wurtzite AlSb, +1.2% biaxial strain parallel to (11-20) / MACE-MPA-0 (machine-learned potential) / volume 30.4 Å^3/atom [lab value: unstrained AlSb (F-43m): volume 28.86 Å³/atom (diffraction)]
MgZnSe2 in R3m / PBEsol / electron band mass 0.13 m_e
TaPtTe₄ in No. 10 / PET-MAD-S 1.6 (machine-learned potential) (remark: doubtful: it includes the strain energy of another functional's geometry) / enthalpy of formation -0.32 eV atom⁻¹
rock salt RbI / PBE / calculated band gap 3.85 eV [lab value: band gap 6.3 eV (NaCl structure)]
ordered In₀.₅Ga₀.₅Se in No. 187 / PET-OMAD-S+D3(BJ) (machine-learned potential) / volume 25.1 Å^3/atom
B1 ScSb / PBE / volume 25.5 Å^3/atom [lab value: volume 25.05 Å³/atom (diffraction)]
MoMnCdAl₉ in No. 187 / PET-OMat-S (machine-learned potential) (remark: without LO-TO splitting) / highest-frequency Γ mode without LO–TO splitting 380 cm^-1
PtNi₃GeSi₃ in No. 6, at 2 GPa / PBEsol / volume 12.8 Å^3/atom
WMo₂ in No. 12, [010], [001] shear strain component = +3.6% / r²SCAN+D3(BJ) / density of states N(E) averaged over approximately EF ± 0.2 eV 0.496 states/eV per atom
L12 Pt₃Ga, cell parameters taken from Pt₃Al / r²SCAN+rVV10 / density of states N(E) averaged over approximately EF ± 0.2 eV 0.593 states/eV per atom / mean Fermi velocity ⟨vF⟩ 3.746 10⁵ m/s
cubic perovskite AgTaO₃, -3% biaxial strain parallel to (001) / HSE06@PBE / calculated minimum direct band gap 3.959 eV
rock-salt InP in Fm-3m / r2SCAN / density of states N(E) averaged over approximately EF ± 0.2 eV 0.490 states/eV per atom / mean Fermi velocity ⟨vF⟩ 7.133 10⁵ m/s